Calculated properties

GW (G0W0@PBE) predicts that half-Heusler ScPtSb has a calculated band gap Eg of 0.72 eV.

DFT-r2SCAN predicts that hexagonal ZrSi (zirconium monosilicide) in #194 (biaxial ε∥ = -0.8%, (0001) plane) has a calculated band gap Eg of 0.00 eV. As measured, unstrained ZrSi (phase not stated) has a band gap of 0 eV (metallic, no gap).

DFT-PBE predicts that monoclinic LiCrS2 (lithium chromium sulfide) in #12 has a calculated band gap Eg of 1.00 eV.

DFT-PBEsol predicts that tetragonal NaAgCl2 (sodium silver chloride) in #123 has a calculated band gap Eg of 1.15 eV.

PBE+SOC predicts that D022 TiAl3 in I4/mmm has a calculated band gap Eg of 0.00 eV. Experiment gives TiAl3 (phase not stated) a band gap of 0 eV (metallic, no gap).

HSE06@PBE predicts that wurtzite MgO in P63mc has a calculated band gap Eg of 5.07 eV. As measured, MgO (phase not stated) has a band gap of 7.8 eV (bulk value, approximate).

HSE06@PBE predicts that Li2TaNbO6 in R3 has a calculated band gap Eg of 5.51 eV.

DFT-r2SCAN gives SnGe9 in Imm2 (-3% biaxial strain in the (100) plane, other dimensions held) a calculated band gap Eg of 0.17 eV. Measurements on Ge0.9Sn0.1 (alloy, Fd-3m) find a smallest direct gap of 0.53 eV (film, 59 nm, 82 K, photovoltage spectroscopy).

DFT-HSE06 gives tetragonal AlBAs2 in #115 a calculated band gap Eg of 1.34 eV.

SCAN predicts that spinel cadmium aluminum selenide has a calculated band gap Eg of 2.01 eV. Experiment gives CdAl2Se4 (I-4) a band gap of 3.07 eV (single crystal, 85 K, transmittance and reflectance).

DFT-r2SCAN gives AgSbO3 in R-3c (remark: doubtful: the gap is so narrow that the bands may be crossed or inverted) a calculated band gap Eg of 0.09 eV. Experiment gives AgSbO3 (phase not stated) a band gap of 2.3 eV.

RPBE predicts that rhombohedral copper scandium oxide has a calculated band gap Eg of 2.25 eV. In the lab, it shows an optical gap of 3.88 eV (3-layer polytype, powder, UV-vis absorption spectra).

PW91 predicts that tetragonal ordered SrZr0.5Ti0.5O3 in #87 has a calculated band gap Eg of 2.57 eV.

DFT-HSE06 gives Sr2TiSnO6 in P4/mmm a calculated band gap Eg of 4.41 eV.

GW (G0W0@PBEsol) predicts that rutile germanium(IV) oxide in #136 (+4.5% shear, axes [110] and [001]) has a calculated band gap Eg of 3.08 eV. As measured, unstrained GeO2 (rutile, P42/mnm) has a band gap of 4.68 eV (10 K, optical absorption).

DFT-PBEsol gives rhombohedral CoPd intermetallic in #166 (-1.5% axial strain along [0001] at fixed cross-section) a calculated band gap Eg of 0.00 eV. In experiments on unstrained Pd0.5Co0.5 (alloy), the band gap is 0 eV (metallic, no gap).

DFT-PBE gives Sn3C2Ge in Cmc21 a calculated band gap Eg of 0.00 eV.

DFT (LDA) gives tetragonal ordered Ga0.125Al0.875As in #115 (+3% biaxial strain parallel to (001), zero out-of-plane strain) a calculated band gap Eg of 1.15 eV.

PBE0 predicts that rock-salt NaCl has a calculated band gap Eg of 7.27 eV. When it is measured, the band gap is 8.5 eV.

DFT-PBEsol predicts that hexagonal WTiSe4 (tungsten titanium selenide) in #187 has a calculated band gap Eg of 0.00 eV.

DFT-r2SCAN gives tetragonal LiCuS (lithium copper sulfide) in #131 a calculated band gap Eg of 0.77 eV. Experimentally, LiCuS (phase not stated) has an optical gap of 2.5 eV (assuming forbidden direct transition, sputtered film, optical transmission and reflection).

rev-vdW-DF2 predicts that orthorhombic ordered ZnS0.5Se0.5 in #38 has a calculated band gap Eg of 0.00 eV.

HSE06@PBE predicts that monoclinic ordered Mg0.5Zn0.5GeO2 in #8 has a calculated band gap Eg of 1.85 eV.

DFT-HSE06 predicts that cubic Ba2YPaO6 (barium yttrium protactinium oxide) in #225 has a calculated band gap Eg of 5.61 eV.

DFT-PBE gives orthorhombic ordered Ba0.5Sr0.5TiO3 in #38 (under 6 GPa) a calculated band gap Eg of 1.93 eV. Measurements on Ba0.5Sr0.5TiO3 (alloy, Pm-3m) find a band gap of 3.46 eV (film, optical absorption edge).

DFT-PBE gives orthorhombic Co2PtPd intermetallic in #47 (magnetic moments reversed on every other (110) plane) a calculated band gap Eg of 0.00 eV.

GFN1-xTB (tight binding) predicts that orthorhombic AlB3P4 in #44 (under 2 GPa) has a calculated band gap Eg of 0.00 eV.

PBE0@PBE gives trigonal GaAl2As3 (gallium aluminum arsenide) in #156 a calculated band gap Eg of 2.55 eV.

WC predicts that orthorhombic MnCoPtNi intermetallic in #74 (biaxial ε∥ = -2%, (001) plane) has a calculated band gap Eg of 0.00 eV.

r2SCAN+rVV10 predicts that rhombohedral TiPS3 in #148 has a calculated band gap Eg of 0.00 eV.

LDA (VWN) predicts that orthorhombic MgSnO2 (magnesium tin oxide) in #74 (under 8 GPa) has a calculated band gap Eg of 0.84 eV.

DFT-r2SCAN predicts that hexagonal Ta2NbV3N6 (tantalum niobium vanadium nitride) in #174 (biaxial ε∥ = +3%, (0001) plane) has a calculated band gap Eg of 0.00 eV.